Computed values

At the r2SCAN level, ordered GaP0.2As0.8 (space group Cm) shows a unit-cell edge length a of 6.883 Å, a lattice constant b of 19.88 Å and a c of 3.974 Å. According to PBEsol, a sheet of TiSSe has a unit-cell edge length a of 3.413 Å and a z_max − z_min of the atomic positions of 2.971 Å. According to PBEsol, cubic antiperovskite Ba3NBi has a unit-cell edge length a of 5.494 Å. At the PBE+D3(BJ) level, an In atom occupying a Pb lattice site in PbCdI4 (space group R-3m) (sublattice concentration 1/4) shows a unit-cell edge length a of 4.351 Å, a c of 41.78 Å, a mean distance between the dopant and its 6 nearest neighbours of 3.144 Å and a change in average atomic volume of -0.960 %. At the PBEsol level, InAlZnO4 (space group R3m) shows a unit-cell edge length a of 3.259 Å, a c of 25.66 Å, a ρ_calc of 5.725 g/cm³, an average nearest-neighbor distance of 1.948 Å and an average distance from Al to its 5 nearest neighbors of 1.882 Å. At the r²SCAN+D3(BJ) level, AlBNP (space group P-6m2) shows a unit-cell edge length a of 3.146 Å and a c of 6.855 Å. According to PBE, a C atom occupying a N lattice site in zirconium(IV) nitride (space group I41/amd) (sublattice concentration 1/16) has a unit-cell edge length a of 6.490 Å, a c of 9.187 Å, a mean distance between the dopant and its 4 nearest neighbours of 2.236 Å and a change in average atomic volume of 0.652 %. According to r2SCAN, wurtzite zinc sulfide has a unit-cell edge length a of 3.804 Å and a c of 6.242 Å. In the lab, ZnS (P63mc) shows a = 3.822, c = 6.259 Å (hexagonal). At the PBEsol level, Cs2Mg2Br3I3 (space group P-6m2) shows a unit-cell edge length a of 7.939 Å and a c of 6.723 Å. According to PBEsol, ordered Ga0.5Al0.5N (space group R3m) has a unit-cell edge length a of 3.138 Å, a c of 15.37 Å, a ρ_calc of 4.741 g/cm³, an average nearest-neighbor distance of 1.905 Å and a shortest interatomic contact of 1.889 Å. At the PBEsol level, a Cd atom occupying an In lattice site in ScCu2InO4 (space group P-3m1) ((0001)-oriented, in-plane biaxial strain of -1%, 1 of 4 sites doped) shows a unit-cell edge length a of 3.220 Å, a c of 11.51 Å, a mean distance between the dopant and its 6 nearest neighbours of 2.250 Å and a change in average atomic volume of 0.252 %. According to PBEsol, greenockite (cadmium sulfide) has a unit-cell edge length a of 4.118 Å, a c of 6.703 Å, a ρ_calc of 4.874 g/cm³, an average nearest-neighbor distance of 2.518 Å and a shortest interatomic contact of 2.518 Å. When CdS (P63mc) is measured, a = 4.137 Å (wurtzite, 300 K) and the density is 4.82 g/cm³ (hexagonal, 298 K). According to r2SCAN, cotunnite-type barium bromide has a unit-cell edge length a of 8.318 Å, a lattice constant b of 4.987 Å, a c of 9.980 Å, a ρ_calc of 4.767 g/cm³, an average nearest-neighbor distance of 3.290 Å and a shortest interatomic contact of 3.237 Å. In experiments on it, a = 8.276, b = 4.956, c = 9.919 Å (quoted from Brackett et al., on the paper's own axes) and the density is 4781 kg/m³ (297 K). At the PBEsol level, a Zr atom occupying a Ti lattice site in rock salt titanium nitride (space group Fm-3m) (12.5% Zr doping) shows a unit-cell edge length a of 4.257 Å, a mean distance between the dopant and its 6 nearest neighbours of 2.183 Å and a change in average atomic volume of 3.687 %. At the r2SCAN level, Cu2Cd3Sn3O8 (space group C2) shows a unit-cell edge length a of 7.902 Å, a lattice constant b of 8.138 Å and a c of 7.300 Å. At the r2SCAN level, a Mn atom occupying a Ni lattice site (3-fold site) in Ni20B6Sn3 (space group Fm-3m) (sublattice concentration 1/20) shows a unit-cell edge length a of 10.63 Å, a mean distance between the dopant and its 3 nearest neighbours of 2.193 Å and a change in average atomic volume of 1.288 %.